DFT results

formula; symmetry; system; functional; volume [Å³ per atom]; measured
cubic aluminum nitride; #216; -0.5% uniaxial strain parallel to [111]; MEAM (force field); 10.4; unstrained AlN (P63mc): volume 10.43 Å³/atom (diffraction)